Computed values

BaMgCu2V2O8 in P-3; SCAN+rVV10; volume: 12.2 Å³/atom
NbPt3 in P4/mmm; LDA; volume: 15.1 Å³/atom [experimental value: NbPt3 (P21/m): volume = 15.35 Å³/atom (diffraction)]
potassium magnesium rhodium hydride (KMgRhH₆) in F4̄3m; MACE-MPA-0 (machine-learned potential); volume: 10.6 Å³/atom
titanium palladium silicide (TiPdSi) in F4̄3m; PET-OMAD-S (machine-learned potential); volume: 16.4 Å³/atom
Ta-Mn-Co-Al compound TaMnCoAl in F4̄3m, at p = 3 GPa; WC; volume: 12.6 Å³/atom
Ruddlesden–Popper Sr3Ti2O7 in I4/mmm; SevenNet-0+D3(BJ) (machine-learned potential); volume: 13.0 Å³/atom [experimental value: volume = 12.92 Å³/atom (diffraction)]
C in R3̄m, uniaxially strained by +2.4% along [0001]; vdW-DF-C09; volume: 8.9 Å³/atom [experimental value: unstrained C (Fd-3m): volume = 5.67 Å³/atom (303 K, diffraction)]
Ga₇AlN₄P₄ in P3m1; r²SCAN-L; volume: 15.5 Å³/atom
Mg-Sc-Ru compound Mg₃Sc₄Ru in P4/mmm; PBEsol; volume: 21.2 Å³/atom
lead tantalum oxide (PbTa₂O₆) in P4/mmm; r²SCAN; volume: 13.9 Å³/atom
manganese nitride (MnN) in P6̄2m; HSE06 (remark: doubtful); volume: 10.8 Å³/atom
Pd3In in Pm-3m, -0.8% uniaxial strain along [110]; WC; volume: 15.8 Å³/atom